rhombohedral ordered Si₀.₅Ge₀.₅ in R3̄m, lattice fixed to that of SiSn; revPBE; calculated band gap: 0.0 eV [experiment: Si0.5Ge0.5 (alloy, amorphous): optical gap 1.45 eV (film, hydrogenated a-Si,Ge:H, about 50 at.% Ge, glow discharge, Tauc plot)]
In4GaSb5 in I-4m2; LDA; average volume per atom: 33 Å³/atom
monoclinic Ni₂PtRuGe₄ in Pm, (010) plane strained biaxially by +0.75%; LDA; average DOS within approximately ±0.2 eV of the Fermi level: 0.325 states/eV per atom; half-trace of the in-plane stress tensor (compression negative): 1.387 GPa
w-boron nitride, (0001) plane strained biaxially by +1%; PET-MAD-S 1.6 (machine-learned potential); average volume per atom: 6 Å³/atom [experiment: unstrained BN (F-43m): volume 5.91 Å³/atom (diffraction)]
Ag (elemental silver); GFN1-xTB (tight binding); polycrystalline shear modulus in the Voigt-Reuss-Hill approximation: 21.69 GPa; VRH-averaged elastic modulus E: 61.16 GPa; C11: 131.3 GPa; C12: 104.0 GPa; C44: 29.62 GPa [experiment: shear modulus 30.3 GPa (fcc), Young's modulus 75.8 GPa (298 K), C11 124 GPa (single crystal, 300 K), C12 93.4 GPa (single crystal, 293 K), C44 46.1 GPa (single crystal)]
orthorhombic MnLaSi₂ in Cmcm; PBEsol; average DOS within approximately ±0.2 eV of the Fermi level: 0.445 states/eV per atom; spin polarisation of the electronic states near the Fermi level: -20.86 %; maximum local spin moment: 1.848 Bohr magnetons [experiment: ordered moment 2.07 μB (TbFeSi2 type, for Mn, neutron diffraction)]
TaNb3V4O20 in Pm; PBE+U; magnetic moment per atom: 0.0 μB per atom
ZrNbSi2 in Pmc21; r²SCAN; formation energy: -0.8 eV per atom
rhombohedral Nb₆TaN₇ in R3̄m; vdW-DF-C09; average DOS within approximately ±0.4 eV of the Fermi level: 0.486 states/eV per atom
orthorhombic TaScBa₂O₆ in Amm2; SevenNet-0 (machine-learned potential); K0: 115 GPa
monoclinic Eu₂Na₄GeAs₄ in Cc; PBE+U; average volume per atom: 27 Å³/atom
orthorhombic InAsO₄ (indium(III) arsenate) in Cmmm; MACE-MPA-0 (machine-learned potential); min. optical phonon freq. at Γ (imag. as negative): 82.53 cm^-1
TiPtSe2Te2 in P-3m1, at 1 GPa; rev-vdW-DF2; magnetic moment per atom: 0.0 μB per atom
tetragonal ordered W₀.₅Mo₀.₅O₃ in P4/n, +2% strain along the [100] axis, no transverse cell relaxation; PBEsol; direction-averaged hole mass mh (harmonic mean): 5.704 m0; E(ε) − E(0): 1.736 meV/atom; σ (uniaxial, tension positive): 2.490 GPa
monoclinic HfSi₃O₈ in C2, at 9 GPa; PBE (remark: doubtful); direction-averaged hole mass mh (harmonic mean): 1.517 m0
rhombohedral BaMnO₃ (barium manganite) in R3m; r²SCAN; magnetic moment per atom: 0.2 μB per atom